Simulation summary

At the r2SCAN+rVV10 on rev-vdW-DF2 geometries level, one Ti atom on a free-standing pristine NbS2 monolayer with the trigonal prismatic 1H structure (remark: this method missed its lab check; noisy, as this method makes the sheet falsely magnetic) shows a binding energy (at its deepest site, against the free atom, positive if bound) of 6.16 eV and an energy relative to the free atom (at the transition state for passing through) of -2.70 eV.
At the HSE06 at r2SCAN's lattice level, O_C-P_C in 4H-silicon carbide (4H polytype, +1 charge state, C1 symmetry) shows a mean distance from O to 2 Si neighbours (for the defect's O) of 1.679 Å.
According to r²SCAN, zinc substituted for silicon at the (112)[1-10] symmetrical tilt grain boundary in C11b-structured MoSi2 (X_Si substitutional at the GB, distance to GB plane 2.8 Å, one X atom per 0.82 nm²) (remark: not checked against measurements) has a segregation energy from a substitutional site in bulk MoSi2 (negative if bound) of -0.15 eV.
According to LAK on r2SCAN geometries, an H atom (neighbours Ga at 1.66 Å (which has 3 O), Zn at 1.75 Å (3 O); nearest O at 2.65 and 2.68 Å) at an O vacancy holding one H (charge 0; as H on metal; the missing O was bonded to 1 In, 1 Ga and 2 Zn; nearest metals Ga at 1.9 Å, Zn at 2.0 Å, In at 2.2 Å, Zn at 2.7 Å and Ga at 3.5 Å) in amorphous InGaZnO4 of low density (5.53 g/cm³) (remark: not checked against measurements; a learned potential made the glass; it may ionize in a larger cell; this form is never the stable one in HSE06) has an isotropic ¹H hyperfine coupling of 33.1 MHz, a principal ¹H hyperfine value (smallest in size) of 28.1 MHz, a principal ¹H hyperfine value (middle in size) of 28.9 MHz and a principal ¹H hyperfine value (largest in size) of 42.4 MHz.
At the PBE0-D3(BJ)//ωB97X-D3(BJ) level, the gas-phase dissociation Si(tBu)F2 → Si(tBu)F + F (remark: not checked against measurements) shows a bond dissociation energy at 0 K of 5.26 eV.
According to LAK + defect scattering theory, off-center substitutional Cl at the Al site in Al-La compound Al$_{2}$La in Fd$\bar{3}$m (remark: not checked against measurements) has a residual resistivity in the dilute limit of 41.8 μΩ cm per at.%.
According to r²SCAN, SnNbS2 in P63/mmc has a lattice constant a of 3.346 Å and a lattice constant c of 17.431 Å. In experiments on SnNbS2 (P63/mmc), a = 3.324, c = 17.37 Å (diffraction).
According to transition-state theory on optB88-vdW//r2SCAN+rVV10 (no better than guessing on published processes), the initial uptake of triethylaluminium with no inhibitor on uncovered Cu(111) compared with a SiOCH surrogate, methylated amorphous SiO2 carrying 2.8 Si-bound CH3 and 1.4 OH per nm² (precursor partial pressure 10 Pa) (remark: r2SCAN+rVV10 missed its lab check on sticking probabilities; first steps on ideal surfaces, not a film's selectivity; one patch of a glass that a learned potential made; the limits are for a further step that takes 1 s or no time; the slab may have a lower form; this approach missed its lab check on selectivity; uptake on Cu(111) may be too high) has a lower limit of log10 of the uptake rate on Cu(111) over that on SiOCH (150 °C) of -1.9, a lower limit of log10 of the uptake rate on Cu(111) over that on SiOCH (250 °C) of -2.5, a lower limit of log10 of the uptake rate on Cu(111) over that on SiOCH (350 °C) of -2.9, a upper limit of log10 of the uptake rate on Cu(111) over that on SiOCH (150 °C) of 0.0, a upper limit of log10 of the uptake rate on Cu(111) over that on SiOCH (250 °C) of 0.0 and a upper limit of log10 of the uptake rate on Cu(111) over that on SiOCH (350 °C) of 0.0.
At the rev-vdW-DF2//r2SCAN+rVV10 level, the removal of one surface atom as SiH2(g) on initially bare Si(111), with adatoms and rest atoms (2×2), after adsorbing 1.3 H per nm² (1.53 nm² cell) (remark: not checked against measurements; an upper bound) shows a removal energy (at the easiest site found, with any ligands taken from the surface) of 5.06 eV.
According to harmonic transition-state theory on RPBE//rev-vdW-DF2, the reaction Ru(cyclo[C(CHCH3)CHCHCHCH])(EtCp)* → Ru(EtCp)* + cyclo[C(CHCH3)CHCHCHCH]* on Ru/Si-terminated CsCl-type RuSi(110) has a log10 of the forward rate constant in s⁻¹ (200 °C) of 12.3, a log10 of the forward rate constant in s⁻¹ (300 °C) of 12.5, a log10 of the forward rate constant in s⁻¹ (400 °C) of 12.6 and a log10 of the backward rate constant in s⁻¹ (300 °C, per site at unit coverages) of 0.8.
At the PBEsol on rescaled r2SCAN geometries level, interstitial B in WSi2 in I4/mmm (most stable site, B next to 4 Si and 4 W, B taken from α-rhombohedral B) (remark: not checked against measurements) shows a solution energy (without zero-point energy) of 2.76 eV.
At the ωB97M-V//ωB97X-D3(BJ) level, gaseous Cr(CO)3⁻ (sextet, anion of: tricarbonylchromium) (remark: a ground state's spin is unsure) shows an electronic energy of the doublet relative to the sextet of 0.24 eV.
According to scalar-relativistic CCSD(T), a free pair of neutral palladium and hafnium atoms (lowest electronic state found, classical scattering, repulsive part of the potential, vs. center-of-mass energy) (remark: not checked against measurements; less sure, as one determinant describes the pair poorly) has a momentum-transfer cross section (at 100 eV) of 4.81 Å², a momentum-transfer cross section (at 300 eV) of 3.23 Å², a momentum-transfer cross section (at 1000 eV) of 1.93 Å² and a momentum-transfer cross section (at 3000 eV) of 1.09 Å².
According to rev-vdW-DF2, the (10-13) surface of VSi2 in P6222 (outer planes as cut: Si/Si2/V/Si2 at depths of 0.0/0.3/0.6/0.9 Å) (remark: not checked against measurements) has a surface energy (at mid-range chemical potentials) of 2.31 J/m2, a surface energy (Si-poor limit) of 2.39 J/m2 and a surface energy (Si-rich limit) of 2.23 J/m2.
At the vdW-DF2 level, Ru(EtCp)2 adsorbed on bare W(110) (molecularly adsorbed at 0.88 per nm²) (remark: partly dissociated, with a bond stretched by over 18%) shows a shortest bond from adsorbate Ru to surface W of 2.48 Å.
At the B3LYP-D4/C-PCM level, the first transition state in the aqueous cleavage of the Si-N bond of Si(OH)3-N(CH3)2 (a cluster model of SiCN) by water (3 further explicit waters, in pure water, associative path; at this point: Si-O forms and 2 H transfers) shows a Si-N distance (bond to the leaving group) of 1.901 Å, a magnitude of the imaginary frequency of 180 cm-1, a Si-O distance (forming bond) of 2.313 Å and an angle between the forming bond and the bond to the leaving group of 176 degrees.
At the r²SCAN level, Li_Al-H_i in wurtzite aluminum nitride (charge 0, Cs but nearly C3v symmetry, local vibrational mode: the only one, mainly a stretch of N-H) shows an isotope shift of the harmonic wavenumber (D in place of the defect's H) of -961.6 cm-1, a harmonic H/D wavenumber ratio (D in place of the defect's H) of 1.374 and an isotope shift of the harmonic wavenumber (¹⁵N in place of ¹⁴N at an N 1.01 Å from the defect's H) of -6.7 cm-1.
At the binary-encounter-Bethe (BEB) theory on Hartree-Fock orbitals with an ωB97M-V threshold level, gaseous Co(CO) (name: carbonylcobalt) (remark: not checked against measurements; Hartree-Fock's electronic state may differ from DFT's; spin-contaminated) shows a peak total electron-impact ionization cross section of 5.96 Å² and an electron energy at the peak of the ionization cross section of 88 eV.
According to transition-state theory on r2SCAN+rVV10 (no better than guessing on published processes), the initial uptake of bis(cyclopentadienyl)ruthenium after the inhibitor bis(dimethylamino)dimethylsilane (100 Pa; a full layer wherever it stays) on bare TiN(100) versus amorphous Si3N4 with 4.3 NH2 and 4.3 NH per nm² (precursor at 10 Pa) (remark: this method missed its lab check on sticking probabilities; first steps on ideal surfaces, not a film's selectivity; one patch of a glass that a learned potential made; the limits are for a further step that takes 1 s or no time; the slab has a lower form; this approach missed its lab check on selectivity; uptake on TiN(100) is rough) has a lower limit of log10 of the uptake rate on TiN(100) over that on Si3N4 (150 °C) of 8.3, a lower limit of log10 of the uptake rate on TiN(100) over that on Si3N4 (250 °C) of 6.9, a lower limit of log10 of the uptake rate on TiN(100) over that on Si3N4 (350 °C) of 9.5, a upper limit of log10 of the uptake rate on TiN(100) over that on Si3N4 (150 °C) of 11.6, a upper limit of log10 of the uptake rate on TiN(100) over that on Si3N4 (250 °C) of 9.5 and a upper limit of log10 of the uptake rate on TiN(100) over that on Si3N4 (350 °C) of 13.6.
According to r²SCAN, the N_O defect in a-In-Ga-Zn-O with a cation ratio of In:Ga:Zn = 2:1:1 (O site, d(Ga–O) = 1.83, 1.84 Å and d(Zn–O) = 2.03 Å in the defect-free cell) (remark: a learned potential made the glass; not checked against measurements, and a related check on crystals missed; a single hole may be bound too weakly; one site in one model) has an effective correlation energy U of 0.12 eV.
At the PBEsol on r2SCAN+rVV10 geometries level, a shorted FeCAP made of (001)-oriented Pca21 Hf0.5Zr0.5O2 and (111)-oriented, titanium-terminated TiN electrodes (t = 8 cation layers, ordered alloy, B1 TiN strain-matched to the film, abrupt monodomain model, P = 0 for cubic fluorite, 1/2 excess N per outermost cation at the top interface, P pointing from bottom to top) (remark: not checked against measurements; a band edge is near the Fermi level in r2SCAN+rVV10, so carriers may spill into the film) shows an out-of-plane electric field in the film (negative if it opposes the polarization) of -2.2 MV/cm.
According to r2SCAN+rVV10 on rescaled r2SCAN geometries, hydrogen trapped by the ruthenium vacancy in ruthenium dioxide in P42/mnm (nearest neighbors of H: 1 O) (remark: not checked against measurements; run without spin, though r2SCAN would give the crystal moments; it has a very soft mode at the vacancy, so its vibrations are rough) has a binding energy of interstitial H to the vacancy (positive if they attract, with zero-point energy from r2SCAN) of 1.41 eV.
At the rev-vdW-DF2 level, RhCl(PF3)2 adsorbed on the Rh(111) surface precovered with 6.4 × 10^14 Cl atoms/cm² (simulation cell of 1.57 nm² in the surface plane) shows a net Bader charge on the adsorbate of -0.09 e, a work function change on adsorption of 0.27 eV and a highest harmonic wavenumber of the adsorbate of 854 cm-1.
According to PBEsol on HSE06 geometries, the point defect O_i in rutile tin dioxide (charge +1, spin 1/2, about C1 symmetry, nucleus: Sn with 6 O at 2.04 to 2.09 Å, 3.41 Å from the atom with the most spin) has a net spin on the atom (in its Voronoi cell) of 0.000 electrons.
According to RPBE on rescaled rev-vdW-DF2 geometries, a single substitutional C impurity in the surface plane of Ti(0001) (C moves off-site on relaxation) (remark: the same calculation in rev-vdW-DF2 missed its lab check on pure metals; magnetic, but relaxed without spin; a whole plane shifted sideways, so it may depend on the slab's size; reference state: metastable, as a structure with a displaced host atom lies over 1 eV lower) has a segregation energy (from the like site 4.5 Å deep, negative if this site is favored) of -1.14 eV.
At the PBEsol ΔSCF on r2SCAN geometries level, the point defect S_O in monoclinic zirconia in P21/c (charge 0, on the O site with 3 Zr at 2.05 to 2.16 Å, atom: O with 4 Zr at 2.10 to 2.27 Å, 4.3 Å from the defect) (remark: such values missed their lab check) shows a core-level O 1s binding-energy shift (relative to the same site in the perfect crystal) of 0.26 eV and a core-level O 1s binding-energy shift (relative to the mean over O's sites in the perfect crystal) of 0.48 eV.
At the optB88-vdW//r2SCAN+rVV10 level, the reaction C5H7O2* + H2O → Hacac + OH* at a full inhibitor layer of acetylacetone (enol) (bound by Hacac → C5H7O2* + ½ H2; 3.3 per nm²) on clean (110) surface of molybdenum (lateral cell area: 1.54 nm²) (remark: r2SCAN+rVV10 missed its lab check on layers' densities and losses; a higher saddle may lie on the way; includes a rearrangement of the surface; the reference surface relaxed to a lower form) shows an activation barrier (from the adsorbed state) of 0.73 eV.
At the ωB97M-V//ωB97X-D3(BJ) level, the gas-phase dissociation InEtCl2 → InEtCl + Cl (remark: not checked against measurements) shows a bond dissociation energy at 0 K of 3.93 eV.
At the ωB97M-V/SMD//B3LYP-D4 with no outer waters level, [Ni(C3H4N2)2(H2O)4]²⁺(aq) (octahedral, triplet, ligand bound by 2 ring N, protonated at ring N ×2; ligand, in any protonation state: imidazole) shows an intrinsic atomic orbital charge on Ni of 1.37 e, a mean intrinsic atomic orbital charge per imidazole ligand of 0.14 e, a mean intrinsic atomic orbital charge per water ligand of 0.09 e, an intrinsic atomic orbital charge on the most positive H of 0.431 e and a spin population on Ni of 1.76.
At the transition-state theory on r2SCAN+rVV10 level, the reaction N-H* + HfCp2Cl2 → N-Hf(C5H5)2Cl* + HCl (HfCp2Cl2 = dichlorobis(cyclopentadienyl)hafnium) on a-Si3N4 slab terminated by NH2 (4.3 nm⁻²) and NH (4.3 nm⁻²) (lateral cell area 1.16 nm², under 10 Pa of gas) (remark: this method missed its lab check on sticking probabilities; its edge-sharing tetrahedra may be unusually reactive; one patch of a glass that a learned potential made; the adsorbed by-product has given its proton to another atom; the slab has a lower form) shows a log10 of the reverse rate constant in s⁻¹ (250 °C) of 6.0.
At the scalar-relativistic LDA level, a free pair of neutral tin and gold atoms (for the lowest-energy unrestricted determinant found) (remark: unlike r2SCAN's) shows a net number of unpaired spins (0.6 Å apart) of 3 and a net number of unpaired spins (1.4 Å apart) of 1.
At the optB88-vdW//r2SCAN+rVV10 level, 3-hexyne adsorbed on amorphous SiO2 surface bearing 4.1 OH groups per nm² (lateral cell area: 1.45 nm²) (remark: not checked against measurements; one patch of a glass that a learned potential made; the slab has a lower form) shows a molecular adsorption energy (negative if bound) of -1.01 eV.